Calculated properties

At the DFT (PBE) level, Fe<sub>4</sub>Co<sub>3</sub>Ni in I4/mmm shows a D(E) averaged from about 0.4 eV below to about 0.4 eV above E<sub>F</sub> of 0.921 states/eV per atom, a DOS spin polarization near E<sub>F</sub> of -66.79 % and a maximum atom-resolved spin moment of 2.796 Bohr magnetons.

At the PBE+D3(BJ) level, HfTiN<sub>2</sub>Cl<sub>2</sub> in Pmm2 (remark: doubtful) shows an average high-frequency dielectric constant of 6.873.

According to HSE06@PBE, a sheet of W2Se3Te in C2/m (1 layer) (remark: doubtful) has a CBM depth below vacuum of 3.34 eV.

According to HSE06@PBE, ditantalum pentoxide(0 1 0) surface in Cmmm (6.5 Å film) has a computed smallest direct gap of 4.814 eV. As measured, bulk Ta2O5 (Amm2) has a band gap of 4.0 eV (powder, diffuse reflectance).

According to DFT (PBE), Cs2Pb2IBr5 in I4/mmm has a volume of 44.7 Å3/atom.

At the DFT (PBEsol) level, Pt<sub>2</sub>GeSi(0 1 0) surface in P2<sub>1</sub>/m (3.7 Å film) shows an electron work function of 4.91 eV.

At the DFT (PBEsol) level, Zr<sub>2</sub>TaC<sub>3</sub> in I4/mmm shows a D(E) averaged from about 0.2 eV below to about 0.2 eV above E<sub>F</sub> of 0.241 states/eV per atom.

According to DFT-LDA, Sc<sub>2</sub>InN<sub>3</sub>(1 1 0) surface in I4/mmm (6.7 Å film) has a CBM depth below vacuum of 3.00 eV.